We ran PBE+D3(BJ) on ordered MoSe₀.₅Te₁.₅ [#156] (under biaxial strain of -0.75% in the (0001) plane) and found that its volume is 22.7 Å³ per atom. We ran DFT-PBEsol on TaNbO5 [P1] (P1 order with 33% unlike pairs) (remark: doubtful: the cell may not be fully relaxed) and found that its formation energy is -2.82 eV per atom. When high-temperature clinoenstatite (MgSiO₃) [#15] (under biaxial strain of +0.75% in the (001) plane) is calculated with PET-OMat-S (machine-learned potential), the volume is 11.3 Å³ per atom. Measurements on unstrained MgSiO3 (Pbca) find a volume of 10.42 Å³/atom (diffraction). When a 2D slab of SnGeBi₄Te₈ (uniaxial ΔL/L0 = -1% along the in-plane direction orthogonal to a shortest lattice vector) is calculated with HSEsol (remark: doubtful), the electron affinity is 4.88 eV.